Calculated properties

Experiment gives CsCl (Pm-3m) a volume of 34.84 Å³/atom (diffraction). When CsCl [P63/mmc] is calculated with GGA-PBEsol, the atomic volume is 50.2 Å3/atom.
We ran r2SCAN meta-GGA on Ga1 In1 P2 [P3m1, No. 156] (+1.8% shear strain between [1-100] and [11-20]) and found that its strain energy per atom is 0.979 meV atom⁻¹ and its stress in shear is 0.755 GPa.